[MACE-MPA-0 (machine-learned potential)] inverse perovskite Sr3PbO: incompressibility = 45 GPa
[PBE+D4] wurtzite CdSe in P6_3mc, No. 186: incompressibility = 49 GPa; vs measured: bulk modulus = 53.4 GPa